DFT results

Crystal & Symmetry & System & Functional & Theoretical E$_{gap}$ [eV] & expt. \\
\hline
Cd2 Mg1 O6 W1 & R3 & +1.5% shear strain between [0001] and [11-20] & HSE06 & 4.03 & - \\
As1 N2 Sb1 Zr4 & P$\bar{6}$m2 & - & HSE03 & 0.00 & - \\
Mg1 Sn1 Te2 & P3m1 & - & SCAN & 1.52 & - \\
Ag1 Mg2 Sc3 & P4/mmm & - & PBEsol+SOC & 0.00 & - \\
HfSn2PtS8 & C2/m & +1.5% biaxial strain in the (100) plane & DD-r2SCANH+SOC & 1.73 & - \\
ordered HgSe$_{0.4}$Te$_{0.6}$ & R3m & +1.5% uniaxial strain along [1-100] & GAM & 0.00 & - \\
Al5P4Sb & R3m & +0.5% biaxial strain in the (0001) plane & HSEsol & 0.53 & - \\
Li2SnN2 & P-3m1 & - & TASK & 3.36 & - \\
Al2 Ge1 Te1 & I$\bar{4}$2d & +2.25% shear strain between [100] and [001] & B3LYP+SOC & 2.03 & - \\
Li1 O6 Sc1 Sn2 & R3 & -2.4% uniaxial strain along [0001] & r2SCAN+rVV10 & 3.52 & - \\
O5 Sb2 & C2/c & - & HSE06 & 2.43 & O5 Sb2 (phase not stated): band gap 3.0 eV (anodic passive film on the metal) \\
Ga1 In1 K2 O4 & P2/m & - & evGW0@r2SCAN & 4.53 & - \\
Mg3V2O8 & Cmce & +3.6% uniaxial strain along [001] & PBE0 & 5.73 & unstrained Mg3V2O8 (Cmce): optical gap 3.85 eV (fundamental absorption boundary, optical absorption) \\
ordered In$_{0.75}$Al$_{0.25}$P & I$\bar{4}$2m & -0.8% biaxial strain in the (100) plane & HISS+SOC & 2.41 & In0.75Al0.25P (alloy, P63mc): band gap 2.05 eV (nanostructure, 300 K, cathodoluminescence) \\
H3 I1 Si1 & Pmn2$_{1}$ & - & LDA & 2.48 & - \\
As1 F6 Li1 & R$\bar{3}$ & - & r2SCAN & 6.54 & - \\